ordered ScW0.5Mo0.5 [P4mm] | MACE-MPA-0 (machine-learned potential) (remark: without LO-TO splitting) | highest optical phonon frequency at Γ: 215 cm^-1
SrC2 [P-1] | WC (remark: without LO-TO splitting) | highest optical phonon frequency at Γ: 1835 cm^-1 [experimental value: SrC2 (I4/mmm): highest zone-centre phonon = 1850 cm⁻¹ (powder)]
perfluoronaphthalene (C10F8), pressurized to 1 GPa | rVV10 (remark: without LO-TO splitting) | highest optical phonon frequency at Γ: 1634 cm^-1
Y2CoFeCSi2 [Cm] | PET-OMat-S (machine-learned potential) (remark: without LO-TO splitting) | highest optical phonon frequency at Γ: 870 cm^-1
MoTi3Si4C8 [R3m] | PET-OMat-S (machine-learned potential) (remark: without LO-TO splitting) | highest optical phonon frequency at Γ: 809 cm^-1
CdNb2Ti [P42/mmc] | PET-OMat-S (machine-learned potential) (remark: without LO-TO splitting) | highest optical phonon frequency at Γ: 254 cm^-1
CuAg2SbS4 [I-42m] | PET-MAD-S 1.6 (machine-learned potential) (remark: without LO-TO splitting) | highest optical phonon frequency at Γ: 322 cm^-1
Mn2Fe3Ni2 [I4mm] | MACE-MPA-0 (machine-learned potential) (remark: without LO-TO splitting) | highest optical phonon frequency at Γ: 260 cm^-1
Ga4Fe2Sc [I4/mmm] | GGA-PBEsol (remark: without LO-TO splitting) | highest optical phonon frequency at Γ: 285 cm^-1
Sn3Y2 [Cmcm] | PET-OMat-S (machine-learned potential) (remark: without LO-TO splitting) | highest optical phonon frequency at Γ: 185 cm^-1
In8N3As4P [P3m1] | PET-OMAD-S (machine-learned potential) (remark: without LO-TO splitting) | highest optical phonon frequency at Γ: 498 cm^-1
TiAu6Ag [C2/m] | EAM (force field) (remark: without LO-TO splitting) | highest optical phonon frequency at Γ: 197 cm^-1
ZnK2Rb2P2 [R-3m] | PET-OMat-S (machine-learned potential) (remark: without LO-TO splitting) | highest optical phonon frequency at Γ: 394 cm^-1
CrAl12 [Im-3] | r²SCAN (remark: without LO-TO splitting) | highest optical phonon frequency at Γ: 378 cm^-1
C3H6S [P21/c] | r²SCAN+D3(BJ) (remark: without LO-TO splitting) | highest optical phonon frequency at Γ: 3115 cm^-1
La3AsS3 [P21/m] | GGA-PBEsol (remark: without LO-TO splitting) | highest optical phonon frequency at Γ: 316 cm^-1